Experimentally, TlPbI3 (Cmcm) has a volume of 40.81 Å³/atom (diffraction). When TlPbI3 [Cmcm, #63] is calculated with HSEsol, the average volume per atom is 40 A^3/atom.
Measurements on KMo3O9 (C2/m) find a volume of 13.59 Å³/atom (diffraction). When red bronze KMo3O9 [C2/m, #12] is calculated with PBEsol, the average volume per atom is 14 A^3/atom.
In the lab, CuH (P63mc) shows a volume of 8.36 Å³/atom (diffraction). When CuH [P63mc] is calculated with AM05, the average volume per atom is 8 A^3/atom.
Measurements on PbWO4 (I41/a) find a volume of 14.81 Å³/atom (290 K, diffraction). When scheelite-type PbWO4 [I4_1/a, #88] is calculated with PBE0, the average volume per atom is 15 A^3/atom.
Measurements on PrLuSe3 (Cmcm) find a volume of 25.67 Å³/atom (193 K, diffraction). When PrLuSe3 [Cmcm, #63] is calculated with rev-vdW-DF2, the average volume per atom is 26 A^3/atom.
In the lab, K2ZnSn2Se6 (P4/ncc) shows a volume of 29.55 Å³/atom (293 K, diffraction). We ran vdW-DF2 on K2ZnSn2Se6 [P4/ncc, #130] and found that its average volume per atom is 33 A^3/atom.
Experimentally, CsH (Fm-3m) has a volume of 32.40 Å³/atom (diffraction). When rocksalt CsH [Fm-3m, #225] is calculated with r2SCAN0, the average volume per atom is 32 A^3/atom.
When CaAl2Si2O7(OH)2·H2O (Cmcm) is measured, the volume is 8.88 Å³/atom (295 K, diffraction). When lawsonite (CaAl2Si2O7(OH)2·H2O) [Cmcm, #63] is calculated with PBE+D3, the average volume per atom is 9 A^3/atom.
When spinel Sn3N4 is calculated with BEEF-vdW, the average volume per atom is 14 A^3/atom.
In experiments on NdScO3 (Pnma), the volume is 12.91 Å³/atom (diffraction). When perovskite NdScO3 is calculated with PBEsol, the average volume per atom is 13 A^3/atom.
Measurements on Ba4Cu3Ge20 (Pm-3n) find a volume of 22.53 Å³/atom (diffraction). When type-I clathrate Ba4Cu3Ge20 is calculated with SCAN, the average volume per atom is 22 A^3/atom.
In the lab, VNi3 (I4/mmm) shows a volume of 11.14 Å³/atom (diffraction). We ran HSE06 on D022 VNi3 and found that its average volume per atom is 11 A^3/atom.
Measurements on Rh2MnSn (Fm-3m) find a volume of 15.27 Å³/atom (diffraction). When Heusler Rh2MnSn [Fm-3m, #225] is calculated with PET-OMat (a learned potential that was trained on PBE), at its own relaxed structure and not DFT's, the average volume per atom is 16 A^3/atom.
As measured, MnIrSn (F-43m) has a volume of 19.69 Å³/atom (diffraction). When MnIrSn [F-43m, #216] is calculated with SCAN, the average volume per atom is 19 A^3/atom.
We ran vdW-DF3-opt2 on Ce3Pd3Bi4 [I-43d, #220] and found that its average volume per atom is 25 A^3/atom.
We ran PBE+D3 on full-Heusler Ni2NbGa and found that its average volume per atom is 13 A^3/atom.
Experimentally, Co2TiGa (Fm-3m) has a volume of 12.50 Å³/atom (diffraction). When Co2TiGa [Fm-3m, #225] is calculated with BLYP, the average volume per atom is 13 A^3/atom.
When LiZnPO4 (Cc) is measured, the volume is 11.97 Å³/atom (diffraction). When alpha-LiZnPO4 is calculated with PBEsol, the average volume per atom is 12 A^3/atom.
Experimentally, Ce6Si4S17 (P-1) has a volume of 23.41 Å³/atom (diffraction). When Ce6Si4S17 [P-1] is calculated with r2SCAN+D4, the average volume per atom is 23 A^3/atom.
We ran BLYP on Bi4GeTe7 [P-3m1, #164] (remark: it relaxed far from the starting structure) and found that its average volume per atom is 57 A^3/atom.
We ran vdW-DF3-opt2 on WCl4 [C2/m, #12] and found that its average volume per atom is 23 A^3/atom.
Experiment gives Ag3CuS2 (I41/amd) a volume of 18.41 Å³/atom (diffraction). When Ag3CuS2 [I4_1/amd, #141] is calculated with PBE+D3, the average volume per atom is 17 A^3/atom.
Experimentally, Na2S2 (R-3m) has a volume of 26.23 Å³/atom (diffraction). We ran OFR2 on beta-Na2S2 and found that its average volume per atom is 21 A^3/atom.
Experimentally, Cr5B3 (I4/mcm) has a volume of 9.91 Å³/atom (diffraction). We ran r2SCAN-L on Cr5B3 [I4/mcm, #140] and found that its average volume per atom is 9 A^3/atom.